SrLa₂Cu₆, (101̄0) thin film, ~13 Å slab cut parallel to the {11-20} planes of the hexagonal parent structure | r²SCAN | work function 3.22 eV
Ta₃Al, (010) thin film, thickness ≈ 10 Å, indices referred to the ordered cell, In substituted for the outermost Al | HSE06 | work function 4.73 eV
RuO2 (C2/m), N substituting for O (site 1 of 3), 1 in 24 | r²SCAN | substitution energy 2.28 eV
KNaRu₂O₆ (C2/c), strontium atom occupying a potassium lattice site, 1 of 4 replaced | r²SCAN (remark: not the ground state) | largest spin moment on one atom 0.497 μB
Sr₃Ga₂As₄ (C2/c), sodium atom occupying a strontium lattice site (6-fold site), 1 of 12 replaced | HSE06 | calculated widest gap near the Fermi level 1.265 eV | calculated gap between filled and empty levels 0.000 eV
BaCaBiBr (R3̄m) | optB88-vdW | calculated band gap 1.88 eV
Pb₃SnSeTe₃ (Pmm2), neutral tellurium on the tin site, simulation box of 32 atoms | r²SCAN | mean outward shift of the defect site's first shell of neighbours 0.101 Å | largest shift of a host atom 0.402 Å
MgZr₂In (P4/mmm), lead atom occupying a magnesium lattice site, 1 of 8 replaced | HSE06 (remark: doubtful: it includes the strain energy of another functional's geometry) | substitution energy -0.54 eV
Ga2AlB2As5 (R3m) | LDA (remark: doubtful: the gap is so narrow that the bands may be inverted) | mean electron mass 0.22 m_e
Sn₂HfF₈, neutral tin vacancy in a sheet, simulation box of 33 atoms | HSE06 | calculated widest gap near the Fermi level 5.562 eV | calculated gap between filled and empty levels 5.562 eV
Mn2Co4AlGe (R-3m) | PBEsol | lattice constant a 3.987 Å | lattice constant c 19.54 Å
Mo₂RuNi (100) surface (I4/mmm), d_slab = 5.7 Å | r²SCAN | calculated band gap 0.00 eV
Al₂S₂Se (C2/m), two-dimensional (2D) nanosheet, 4-layer-thick film | LDA (remark: doubtful) | mean electron mass 0.67 m_e
FeRh₆Pt (P4/mmm) | MS-PBEl | density of states within about 0.4 eV of the Fermi level 1.171 states/eV per atom | largest spin moment on one atom 3.149 μB
gamma′-TaCo₃, niobium atom occupying a cobalt lattice site, 1 of 24 replaced | PBEsol | lattice constant a 3.617 Å | mean distance from the doped site to its 12 nearest neighbours 2.624 Å | change in volume per atom 2.511 %
HfMnPd₆ (P4/mmm), neutral manganese vacancy, 32 atoms per supercell, pure elements as reference | r²SCAN | defect formation energy 2.68 eV
Pd₇AuIn₄ (Cm), small pair separation | HSE06 | density of states within about 0.4 eV of the Fermi level 0.275 states/eV per atom
antimony monophosphide (R3m), two-dimensional (2D) nanosheet, 5-layer-thick film | r2SCAN+D3(BJ) (remark: doubtful) | work function 3.78 eV
CaNi₅Al₇ (Imm2), neutral calcium on the aluminum site (next to 5 Al, 2 Ca and 5 Ni), simulation box of 26 atoms | HSE06 | density of states within about 0.4 eV of the Fermi level 0.344 states/eV per atom
WTiSi2 (Pmn21), (100) surface, 6.0 Å film | LDA | work function 4.50 eV
ScAgS₂ (P3m1) | r²SCAN | shear modulus (Hill average) 20.63 GPa | Young's modulus (Hill average) 56.63 GPa | elastic constant C11 114.3 GPa | elastic constant C12 47.36 GPa | elastic constant C13 55.55 GPa | elastic constant C33 124.1 GPa
3R-indium(II) selenide | HSE06+D3(BJ) | calculated widest gap near the Fermi level 0.692 eV | calculated gap between filled and empty levels 0.692 eV; vs experimental value: band gap = 1.35 eV (at an unstated temperature, from exciton peaks in transmission)
TaSeTe (P3m1), two-dimensional (2D) nanosheet, 4-layer-thick film | rVV10 | density of states within about 0.2 eV of the Fermi level 0.683 states/eV per atom
Nb₄InC₂Se (P6̄m2), nitrogen atom occupying a carbon lattice site, with 12.5% nitrogen | PBEsol | density of states within about 0.4 eV of the Fermi level 0.452 states/eV per atom
2H-silver nickel oxide (P6₃/mmc), neutral nickel vacancy, 32 atoms per supercell, pure elements as reference | PBEsol (remark: doubtful) | defect formation energy 2.92 eV
Heusler VNi₂Al, mercury atom occupying an aluminum lattice site, 1 of 8 replaced | r²SCAN | lattice constant a 5.775 Å | mean distance from the doped site to its 8 nearest neighbours 2.648 Å | change in volume per atom 1.414 %
copper indium ditelluride (Pmn2₁) | r²SCAN | density of states within about 0.4 eV of the Fermi level 0.080 states/eV per atom
NbCl₃Br (C2/m), neutral interstitial copper, simulation box of 30 atoms | HSE06+D3(BJ) | calculated widest gap near the Fermi level 1.176 eV | calculated gap between filled and empty levels 1.176 eV | net spin moment of the cell 1 μB | largest spin moment on one atom 0.325 μB
SrIn₅ (100) surface (Cmmm), d_slab = 9.4 Å | MACE-MPA-0 (machine-learned potential) | surface energy 0.43 J/m2
K2PbSnAs2 (P3m1), (11-20) surface, 8.4 Å film | r²SCAN | ionization energy 3.37 eV
In₂Al₃P₄Sb (010) surface (Cm), d_slab = 6.1 Å | r²SCAN | ionization energy 5.59 eV
La₅YSb₆ (C2/m), neutral antimony vacancy (site 1 of 2), simulation box of 36 atoms | PBEsol | density of states within about 0.4 eV of the Fermi level 0.310 states/eV per atom